crystal, symmetry, system, functional, remark, calculated energy gap [eV], measured
tetragonal FeSc2Hf, No. 123, lattice fixed to that of HfTi2Fe, DFT (r2SCAN), -, 0.00, -
trigonal Al2GaN3, No. 156, -, r²SCAN0, -, 5.34, "Al2GaN3 (alloy, P63mc): band gap 4.87 eV (film, optical transmittance and reflectance)"
Li2NbSe2, Fmm2, -, MS2, -, 0.00, -
orthorhombic lead(II) oxide, No. 31, -, r²SCAN+D3(BJ), doubtful, 2.01, PbO (phase not stated): band gap 2.8 eV
hexagonal WVB4, No. 187, -, WC, -, 0.00, -
Cs2Pb2Br3I3, Cmmm, +1.5% biaxial strain in the (010) plane, DFT (PBE), -, 1.48, "Cs2Pb2Br3I3 (alloy, Pnma): band gap 2.17 eV (film, 295 K, optical absorption)"
paraelectric lithium niobate, No. 167, +3% [1-100] uniaxial strain, DFT (PBEsol), -, 2.48, "unstrained LiNbO3 (trigonal, R3c): band gap 4.0 eV"
2H β-gallium selenide, -, -, hybrid DFT (HSE06), -, 1.75, band gap 2.0 eV
orthorhombic ordered Ge0.5Si0.5O2, No. 65, +2.4% [001] uniaxial strain, GW (G0W0@PBE), -, 5.24, -
orthorhombic ordered Ba0.5Sr0.5Zr0.5Ti0.5O3, No. 25, "+1.5% [001] uniaxial strain, lateral dimensions fixed", hybrid DFT (HSE06), -, 3.96, -
rhombohedral WTiNa2O6, No. 146, -, LDA+U, -, 2.22, -
MgZn3O4, P3m1, +1.5% biaxial strain in the (0001) plane, DFT (PBE), -, 1.10, "MgZn3O4 (alloy, P63mc): band gap 3.83 eV (film, optical absorption)"